orthorhombic indium vanadate (at the r²SCAN equilibrium geometry) was studied in CAM-B3LYP, where its calculated minimum direct band gap equals 7.85 eV.

Within hybrid DFT (HSE06), orthorhombic beryllium aluminate (BeAl$_{2}$O$_{4}$) [Pnma, orthorhombic] is found to have a bulk elastic modulus of 238 GPa. In experiments on it, the bulk modulus is 240 GPa (chrysoberyl, single crystal, 298 K, adiabatic).

FeGe(OH)6 [P1] was studied in BLYP, where its rigidity modulus μ of the isotropic aggregate equals 42.0 GPa, its E$_{iso}$ equals 104 GPa and its Poisson's ratio of a randomly oriented polycrystal equals 0.240.

orthorhombic palladium diselenide was studied in DFT (r2SCAN), where its a equals 5.763 angstrom, its cell parameter along the b axis equals 5.905 angstrom and its c-axis length equals 8.142 angstrom. Experimentally, it has a = 5.72, b = 5.8, c = 7.67 Å (diffraction, on the paper's own axes).